Calculated properties

r²SCAN run on K2SnGeCl6 (Pm) finished: lattice constant a = 5.713 Å, lattice constant b = 6.977 Å, lattice constant c = 7.844 Å, density = 2.665 g/cm³, mean distance to the nearest neighbour = 2.583 Å, β of the conventional cell = 106.0 °
GGA-PBEsol run on Cd2HgS3 (Imm2) finished: lattice constant a = 4.135 Å, lattice constant b = 12.39 Å, lattice constant c = 5.835 Å, density = 5.795 g/cm³, mean distance to the nearest neighbour = 2.525 Å, shortest distance from Cd to its first shell of neighbours = 2.522 Å
PBE+D3(BJ) run on β-Bi2Pd finished: lattice constant a = 3.374 Å, lattice constant c = 12.68 Å, density = 12.07 g/cm³, mean distance to the nearest neighbour = 2.967 Å, shortest distance from Pd to its first shell of neighbours = 2.967 Å, longest distance from Pd to its first shell of neighbours = 2.967 Å; vs experimental value: a = 3.37, c = 12.96 Å (powder X-ray diffraction), density 11.87 g/cm³ (β, X-ray density)
PBE+U run on Gd2Au2Pb (P4/mbm) finished: lattice constant a = 8.197 Å, lattice constant c = 3.758 Å
GGA-PBE run on Y4MnIn (F-43m) finished: lattice constant a = 13.71 Å
GGA-PBEsol run on delta′-dititanium nitride (I41/amd), +1.5% equibiaxial strain in (001) finished: lattice constant a = 4.168 Å, lattice constant c = 8.695 Å, density = 4.827 g/cm³, mean distance to the nearest neighbour = 2.019 Å, shortest distance from N to its first shell of neighbours = 2.019 Å, longest distance from N to its first shell of neighbours = 2.090 Å; vs experimental value: unstrained Ti2N (P42/mnm): density 4.91 g/cm³ (X-ray density); unstrained Ti2N (delta', ThSi2 type, I41/amd): a = 4.198, c = 8.591 Å (298 K, composition about 38 at.% N)
r²SCAN run on Rb6ClBr5 (C2/m), +0.5% equibiaxial strain in (100) finished: lattice constant a = 11.57 Å, lattice constant b = 8.238 Å, lattice constant c = 9.200 Å, density = 3.785 g/cm³, mean distance to the nearest neighbour = 3.530 Å, shortest distance from Rb to its first shell of neighbours = 3.514 Å
r²SCAN run on TaNbO4 (P21/c), -1% equibiaxial strain in (010) finished: lattice constant a = 5.672 Å, lattice constant b = 5.012 Å, lattice constant c = 5.670 Å, density = 8.004 g/cm³, mean distance to the nearest neighbour = 2.000 Å, shortest distance from O to its first shell of neighbours = 1.997 Å